First-principles data

formula  space group  system  theory  remark  result  measured
Cs2MgICl3  No. 71  -  DFT (r2SCAN)  doubtful: the cell and its end members may not have kept one structure  enthalpy of mixing ΔH_mix from the I4/mmm end members Cs2MgCl4 and Cs2MgI4 67.04 meV per atom  -
FrAgCu2Se2  C2/m  +2% biaxial strain in the (010) plane  DFT (r2SCAN)  -  min. optical phonon freq. at Γ (imag. as negative) 36.34 cm^-1; one-third of the trace of the high-frequency dielectric tensor 4.650; zero-frequency electronic refractive index (directional average) 2.156  -
Sr3Ti2GeO9  No. 164  -  DFT-PBEsol  doubtful  direction-averaged hole mass mh (harmonic mean) 1.076 mₑ  -
Zr2VC  P-6m2  -  r2SCAN+SOC  -  formation enthalpy -0.33 eV atom⁻¹  -
CdGaAsS  No. 160  -  DFT-PBEsol  -  Debye temperature derived from elastic moduli 278.3 K  -
CaSnAs2O8  No. 12  -  MACE-MPA-0 (machine-learned potential)  -  atomic volume 14.5 Å3/atom  -
HfTiMo2  No. 225  -  DFT (r2SCAN)  -  atomic volume 16.9 Å3/atom  -
CdHg2ZnS4  No. 121  -  hybrid DFT (HSE06)  -  theoretical VBM–CBM gap 1.36 eV  -
B20 RuSi  -  uniaxial strain ε = -3% along [001]  TASK  doubtful: the gap is so narrow that the bands may be crossed or inverted  theoretical minimum direct band gap 0.386 eV  unstrained RuSi (P213): band gap = 0.31 eV (activated resistivity)
ZnSc2Au  No. 225  -  DFT (r2SCAN)  -  mass density 7.717 g/cc; mean NN distance 2.909 Å; unit-cell parameter a 6.718 Å; average of the 8 shortest interatomic distances from the Zn site 2.909 Å  -
NiAgC4N4  No. 63  -  DFT-PBEsol  -  highest spin magnetic moment among all atomic sites 0.454 μB  -
SrHfO3  No. 63  -1% (001) biaxial strain  DFT (r2SCAN)  -  static relative permittivity 34.8  unstrained SrHfO3 (orthorhombic perovskite, Pnma): static permittivity = 26.2 (300 K, parallel-plate capacitance)